compound	symmetry	system	experiment	method	remark	result
MgTlO$_6$I	P312, No. 149	external pressure of 8 GPa	-	LDA	without LO-TO splitting	ω$_{max}$(Γ) 738 cm^-1
MgCuZn$_2$Se$_4$	I$\bar{4}$2m, No. 121	-	-	HSE06	-	mean atomic volume 23.3 Å³ per atom
Ga$_4$N$_3$As	Pmm2, No. 25	-	-	r²SCAN	-	mean atomic volume 13.7 Å³ per atom
2H-Si	-	biaxial ε$_∥$ = -1%, (11$\bar{2}$0) plane	-	PBEsol	-	frequency of the lowest Γ-point optical mode (negative values denote imaginary frequencies) 87.16 cm^-1
Li$_2$SiSe$_3$	Imm2, No. 44	-	-	SevenNet-0 (machine-learned potential)	-	frequency of the lowest Γ-point optical mode (negative values denote imaginary frequencies) 51.07 cm^-1
ordered Cs$_{0.25}$K$_{0.25}$Rb$_{0.5}$MgSb	I4mm, No. 107	-	-	HSE06	-	computed band gap 1.64 eV
CoCu$_4$In	F$\bar{4}$3m, No. 216	-	-	PBEsol+DMFT	not the ground state	computed band gap 0.00 eV
C49 HfGe$_2$	-	under uniaxial strain of +2% in the [001] direction	unstrained HfGe2 (Cmcm): volume = 18.03 Å³/atom (diffraction)	r²SCAN	-	mean atomic volume 17.9 Å³ per atom
BePbGe$_2$P$_4$	I$\bar{4}$, No. 82	-	-	r²SCAN	-	D$_{calc}$ 4.684 g/cm3; mean distance to the closest neighbouring atom 2.318 angstrom; unit-cell edge length a 5.683 angstrom; c 10.65 angstrom; average Pb-site bond length (4 nearest neighbors) 2.740 angstrom
RbZnP	P4/nmm, No. 129	-	-	LDA	-	enthalpy of formation -0.43 eV atom⁻¹
MgPdZn	Amm2, No. 38	-	-	r²SCAN	-	D(E) averaged from about 0.2 eV below to about 0.2 eV above E$_F$ 0.246 states/eV per atom; free-carrier plasma energy averaged over all directions 6.143 eV; ρ × λ (directional average) 12.85 10⁻¹⁶ Ω m²
COTe	R3m, No. 160	-	-	optPBE-vdW	-	frequency of the lowest Γ-point optical mode (negative values denote imaginary frequencies) 73.21 cm^-1
TiNbS$_3$Se	Cm, No. 8	-	-	r2SCAN+rVV10	-	enthalpy of formation -1.35 eV atom⁻¹
SnGe$_8$Si$_3$	Pmm2, No. 25	-	-	r²SCAN	-	mean atomic volume 23.0 Å³ per atom
ScLiSe$_2$	R3m, No. 160	-	-	PBEsol	-	harmonic mean of the directional hole effective masses 0.360 mₑ; C$_{11}$ 90.95 GPa; C$_{12}$ 28.48 GPa; C$_{13}$ 19.49 GPa; C$_{33}$ 95.14 GPa
Cd2ZnSe3	Cmc21	-	-	r²SCAN	-	D$_{calc}$ 5.466 g/cm3; mean distance to the closest neighbouring atom 2.553 angstrom; unit-cell edge length a 4.203 angstrom; lattice parameter b 22.09 angstrom; c 6.900 angstrom; average Se-site bond length (4 nearest neighbors) 2.591 angstrom